DFT results

Task: estimate the hybrid DFT (HSE06) result for Ti2Cu5Ni5 in Pmma, No. 51 ((2+2) SL).
Answer: computed bandgap energy 0.00 eV

Q: What does DFT (r2SCAN) give for Mg3Cd3SeSTe4 in Cm, No. 8 ((1+1) SL)?
A: The computed bandgap energy is 1.66 eV.

Task: estimate the DFT (r2SCAN) result for ordered Sc0.5Al0.25Ga0.25N in Pm, No. 6 ((1+1) SL).
Answer: computed bandgap energy 3.15 eV

Task: estimate the DFT (PBEsol) result for ordered CuCNSe0.5S0.5 in Pc, No. 7 ((2+2) SL).
Answer: computed bandgap energy 2.01 eV

Task: estimate the WC result for TiS2 in I-42d, No. 122.
Answer: computed bandgap energy 1.47 eV
As measured, TiS2 (C6, P-3m1) has an optical gap of 0.7 eV (298 K, Ti1+xS2, x near 0).

Task: estimate the hybrid DFT (HSE06) result for SnGeO4 in P-421m (2 + 2 superlattice).
Answer: computed bandgap energy 3.08 eV

Task: estimate the SOGGA11 result for Pd2AgHg in P4/mmm.
Answer: computed bandgap energy 0.00 eV

Q: What does DFT (r2SCAN) give for ordered ScFeSi0.75Ge0.25 in Pm, No. 6?
A: The computed bandgap energy is 0.00 eV.

Q: What does HISS give for Zr3Ti3CN2 in P31m, No. 157 ((1+1) SL)?
A: The computed bandgap energy is 0.00 eV.

Task: estimate the PBEsol+DMFT result for BaSrCuO3 in Pmmm (1 + 1 superlattice).
Answer: computed bandgap energy 0.00 eV

Task: estimate the PBE0 result for SrLiCuO2 in P-4m2, No. 115 ((2+2) SL).
Answer: computed bandgap energy 4.05 eV

Q: What does DFT (PBEsol) give for MnFeW2P4 in P-3m1, No. 164 ((1+1) SL)?
A: The computed bandgap energy is 0.00 eV.

Q: What does HSE03 give for MoPt2 in I4/mmm?
A: The computed bandgap energy is 0.00 eV.

Task: estimate the r²SCAN+rVV10 result for SnSeS in P-3m1, No. 164 ((4+4) SL).
Answer: computed bandgap energy 0.90 eV
Experiment gives SnSeS (alloy, P-3m1) a band gap of 1.59 eV (nanostructure, diffuse reflectance).

Q: What does DFT (r2SCAN) give for B11 TiAu in P4/nmm?
A: The computed bandgap energy is 0.00 eV.

Task: estimate the HSEsol result for CdHgMg4S2Te3Se in Cm, No. 8 ((1+1) SL) (remark: doubtful: the cells may differ in a second way, such as a distortion that only some of them made, so their differences needn't come from the stated change).
Answer: computed bandgap energy 1.37 eV

Task: estimate the DFT (r2SCAN) result for L12 TaRh3.
Answer: computed bandgap energy 0.00 eV

Task: estimate the DFT (r2SCAN) result for TaMoRh2 in P4/mmm, No. 123 ((2+2) SL).
Answer: computed bandgap energy 0.00 eV

Task: estimate the DFT (PBEsol) result for V4PdIn in Cmmm, No. 65.
Answer: computed bandgap energy 0.00 eV

Q: What does HSEsol give for orthorhombic IrSi?
A: The computed bandgap energy is 0.00 eV.

Task: estimate the hybrid DFT (HSE06) result for YErPd2As2P2 in P4mm, No. 99 ((1+1) SL).
Answer: computed bandgap energy 0.00 eV

Q: What does hybrid DFT (HSE06) give for Co2CuAl2 in I4mm, No. 107?
A: The computed bandgap energy is 0.00 eV.

Q: What does WC give for AgScS2 in I-42d, No. 122?
A: The computed bandgap energy is 1.75 eV.

Task: estimate the HSEsol result for zinc-blende GaSb in F-43m.
Answer: computed bandgap energy 0.66 eV
In the lab, it shows a band gap of 0.72 eV (cubic, 300 K).

Q: What does rev-vdW-DF2 give for Ta2NbMo3 in R-3m, No. 166?
A: The computed bandgap energy is 0.00 eV.

Task: estimate the TASK result for SnGe4C in Cm, No. 8.
Answer: computed bandgap energy 0.00 eV

Task: estimate the r²SCAN+SOC result for V2IrRh in Cmmm, No. 65 ((1+1) SL).
Answer: computed bandgap energy 0.00 eV

Q: What does DFT (r2SCAN) give for BaFeCoP2 in I-4m2?
A: The computed bandgap energy is 0.00 eV.

Task: estimate the PBEsol+DMFT result for LaRhIn2 in Cmcm.
Answer: computed bandgap energy 0.00 eV

Q: What does DFT (r2SCAN) give for Y4CdPdAg2 in P4/mmm, No. 123 ((1+1) SL)?
A: The computed bandgap energy is 0.00 eV.

Q: What does HSE06@PBE give for ZrSnSe4 in I-4, No. 82?
A: The computed bandgap energy is 1.69 eV.

Q: What does TPSSh give for La2Se3 in P2_1/m, No. 11?
A: The computed bandgap energy is 1.22 eV.
In experiments on La2Se3 (I-43d), the band gap is 2.3 eV.